Calculated properties

Cu₂S₂SeSi (space group Imm2, No. 44) by GGA-PBEsol => E_form -0.43 eV atom⁻¹
F₂OP₂Sr₂Ti₂ (space group I4/mmm, No. 139) by r²SCAN+rVV10 => volume 16.8 A^3/atom
Ga₂SeTe₃Tl₂ (space group Fmm2, No. 42) by GGA-PBEsol => E_form -0.37 eV atom⁻¹
BaGe₄Ni₂SrZn₂ (space group C222, No. 21), at 12 GPa by r²SCAN => largest Sr–ligand distance in the first coordination shell 3.250 angstrom, volume change -11.65 %
β-PbO (space group Pbcm) by GLLB-SC => calculated Eg^dir 4.050 eV [measured: PbO (P4/nmm): smallest direct gap = 2.84 eV (300 K, optical absorption)]
Ag₃HfNaS₄ (space group P4̄3m, No. 215) by SOGGA11 => bulk modulus 26 GPa
B6PAs3Sb2 (space group P3m1) by HSE => calculated Eg^dir 1.850 eV
CuGa4MnSe8 (space group R3m), +4.5% biaxial strain in the (0001) plane by HSE => volume 23.1 A^3/atom
Hf4FeAl2O (space group P-3m1) by SevenNet-0 (machine-learned potential) (remark: without LO-TO splitting) => highest phonon wavenumber at q = 0 (without LO–TO splitting) 395 cm⁻¹
GeIBr (space group C2/m) by DFT-LDA (remark: doubtful) => hole conductivity effective mass (directional harmonic mean) 0.604 m_0
Bi₄La₅Sb (space group Immm, No. 71) by GGA-PBEsol => density of electronic states g(E) within roughly 0.2 eV on either side of the Fermi level 0.153 states/eV per atom
Ag₂Al₃Mo₂Ni (space group P4mm, No. 99) by PET-OMat-S (machine-learned potential) => lowest zone-center optical phonon frequency (negative if imaginary) 91.17 cm⁻¹
La₂NiO₄ (space group I4/mmm, No. 139) by DFT-LDA => net spin moment 0.11 Bohr magnetons per atom
Hf2FeZn (space group P4/mmm) by DFT-LDA => density of electronic states g(E) within roughly 0.2 eV on either side of the Fermi level 0.634 states/eV per atom, average electron speed at the Fermi level 3.013 10⁵ m/s, electron spin polarization in an energy window around EF 25.46 %, highest spin magnetic moment among all atomic sites 0.529 μ_B
In₂NiO₄ (space group Imma, No. 74), on the lattice of NiGa2O4 by HSE => highest spin magnetic moment among all atomic sites 1.646 μ_B
GeS₄Sc₂ (space group Fmmm, No. 69) by PET-OMAD-S (machine-learned potential) => volume 19.4 A^3/atom